According to r2SCAN+rVV10, V2WO6 [P42/mnm] has a largest atomic magnetic moment of 1.41 μ_B, a magnetic polarization J of 0.00 T and an energy by which FM order is favored over the best competing order of -24 meV per magnetic atom. Measurements on V2WO6 (P42/mnm) find an ordered moment of 0.9 μB (for V, neutron powder diffraction).

At the r²SCAN level, InAsO4·H2O [P-1] shows an E_form of -1.42 eV atom⁻¹.

According to r2SCAN+rVV10, TmNiI [#164] has a crystal density of 7.66 g cm⁻³, an energy relative to competing phases of 13 meV/atom and a Fermi-level density of states of 0.60 per eV per atom.

At the B3LYP level, Ba3MoN4 [#61] shows a total magnetic moment per atom of 0.00 μB per atom.

According to r²SCAN, Cu2TcI6 [#148] has an E_form of -0.21 eV atom⁻¹.

At the HSE level, SrICl [#62] shows a theoretical minimum vertical gap between the valence and conduction bands of 5.47 eV and a theoretical energy gap including spin-orbit interaction of 5.20 eV.

At the r2SCAN+U level, MgFeGe2O6 [C2/c] shows a largest atomic magnetic moment of 3.46 μ_B, a magnetic polarization J of 0.00 T and an energy by which FM order is favored over the best competing order of -2 meV per magnetic atom.

At the r2SCAN+D4 level, S2Br2 (disulfur dibromide) [#41] shows an E_form of -0.05 eV atom⁻¹.

At the r²SCAN level, Bi3FeO6 [Cmc21] shows a largest atomic magnetic moment of 3.59 μ_B, a magnetic polarization J of 0.00 T and an energy by which FM order is favored over the best competing order of -6 meV per magnetic atom.

According to r2SCAN+rVV10, Te [I422] has a volume per atom of 51.5 Å3/atom. When Te (P3221) is measured, the volume is 33.77 Å³/atom (diffraction).

At the the RPA on formation and cohesion (on r2SCAN's orbitals) level, stannite copper cadmium tin sulfide (remark: from white Sn) shows a RPA formation energy of -0.54 eV atom⁻¹.

At the HSE06+D3 level, YPO4·2H2O [C2/c] shows a theoretical minimum vertical gap between the valence and conduction bands of 7.92 eV, a crystal density of 3.23 g cm⁻³ and an energy relative to competing phases of 25 meV/atom. In experiments on it, the density is 3.05 g/cm³ (weinschenkite, gypsum type, calculated from X-ray cell, pure artificial material).

According to HSEsol, LaV3O9 [#20] has a theoretical minimum vertical gap between the valence and conduction bands of 4.33 eV, a crystal density of 3.50 g cm⁻³ and an energy relative to competing phases of 32 meV/atom.

According to r2SCAN+DMFT at 600 K, paramagnetic, BaNi4O8 [#166] has a largest unscreened (instantaneous) local moment along one axis within DMFT of 1.83 μ_B and a DMFT long-time local moment along one axis in the paramagnetic state, maximum over sites of 1.76 μ_B.

At the r2SCANh level, Al2VO5 [C2/c] shows a largest atomic magnetic moment of 0.79 μ_B, a magnetic polarization J of 0.00 T and an energy by which FM order is favored over the best competing order of -2 meV per magnetic atom.

At the HSE level, AgHg2InSe4 [I-42m] shows a theoretical band gap Eg of 0.36 eV.

At the r²SCAN level, Tb2Cr2C3 [#12] shows an incompressibility of 155 GPa.

According to r2SCAN+rVV10, β-selenium dioxide [#26] has a volume per atom of 13.9 Å3/atom. As measured, SeO2 (P42/mbc) has a volume of 14.58 Å³/atom (139 K, diffraction).

According to r²SCAN, the Sc2TiN3(10-1) surface [#12] has a work function of 2.39 eV.

At the HSE level, AgMnAs2O7 [#1] shows a largest atomic magnetic moment of 3.34 μ_B, a magnetic polarization J of 0.00 T and an energy by which FM order is favored over the best competing order of -2 meV per magnetic atom.

At the r²SCAN level, NaCl (sodium chloride) [#194] shows a total magnetic moment per atom of 0.00 μB per atom.

At the r2SCAN+rVV10 level, YSc2N3 [#164] shows a shear modulus of 150 GPa and a modulus of elasticity of 360 GPa.

According to r2SCAN+rVV10, Ca3SbBO3 [#194] has a volume per atom of 18.0 Å3/atom.

At the r²SCAN level, Cu7Be [Fm-3m] shows an E_form of 0.01 eV atom⁻¹.